formula; symmetry; functional; remark; mean atomic volume [Å3/atom]; expt.
InSnI3; C2/m; r2SCAN meta-GGA; -; 41.9; -
Al4P2BiAs; I-4; HSE06 hybrid DFT; -; 23.4; -
Hf4ZrBN4; I4/m; r2SCAN meta-GGA; -; 12.1; -
HfTi2Fe3IrRh2Ga3; Cm; HSE06 hybrid DFT; -; 13.5; -
Al2B3P4As; R3m; r2SCAN+D4; -; 15.3; -
Sr2NH; P-3m1; PET-OMAD-S (machine-learned potential); -; 19.1; -
KReCl6; Fm-3m; SevenNet-0 (machine-learned potential); -; 42.2; -
Sc6As2PSb3; C2/m; HSEsol+SOC; -; 21.8; -
ordered PbS0.5Se0.25Te0.25; R-3m; DFT (PBEsol); -; 28.1; -
Zr4AsN3; Pm-3m; PET-OMAD-S (machine-learned potential); -; 14.0; -
LuSeH; P-6m2; HSE06 hybrid DFT; -; 15.6; -
SnGeS2Se2; Cm; rev-vdW-DF2; -; 23.0; -
Sr2CaBN3; P4/mmm; r2SCAN meta-GGA; -; 16.5; -
Ga2O3; Pbcn; DFT (PBEsol); -; 9.4; Ga2O3 (C2/m): volume 10.44 Å³/atom (273 K, diffraction)
Rh7Si; Pmm2; GFN1-xTB (tight binding); -; 14.3; -
BaIrGa2; P63/mmc; r2SCAN+D3(BJ)-ATM+SOC; -; 23.4; -
V4Cr5; I4/mmm; PET-OMat-S (machine-learned potential); -; 12.3; -
Ta10Nb; C2/m; r2SCAN meta-GGA; -; 18.1; -
Sc2Au6In; C2/m; r2SCAN meta-GGA; -; 18.6; -
anti-PbCl2-type Cs2S; -; r2SCAN meta-GGA; -; 40.7; volume 39.93 Å³/atom (diffraction)
PtAgCu2; I4/mmm; EAM (force field); doubtful: it relaxed to a cell whose proportions differ from the given one's by over 8%; 13.5; -
AlIn2GaSe2S2; Cm; HSE06+D3; doubtful: it relaxed to a cell whose proportions differ from the given one's by over 8%; 25.8; -
EuIn2; Imma; PET-OMat-S (machine-learned potential); -; 28.8; EuIn2 (P63/mmc): volume 28.11 Å³/atom (diffraction)
Cu2CdGeSe4; Pmn21; r2SCAN meta-GGA; -; 23.1; -
BaGeOsO6; P312; r2SCAN meta-GGA; -; 14.4; -
La3ScN2O3; Cm; DFT (PBEsol); -; 17.3; -
BaInBi; P3m1; PET-MAD-S 1.6 (machine-learned potential); -; 37.6; -
YInS2; R3m; HISS; -; 26.0; -
PdAu4In; C2/m; DFT (PBEsol); -; 17.1; -
SrZnO2; P3121; HSE06 hybrid DFT; -; 15.3; SrZnO2 (Pnma): volume 13.90 Å³/atom (diffraction)
Pd2Si; P4/nmm; SevenNet-l3i5 (machine-learned potential); -; 14.9; Pd2Si (P-62m): volume 13.94 Å³/atom (diffraction)
AgGaClBr3; P1; DFT (PBEsol); -; 31.2; -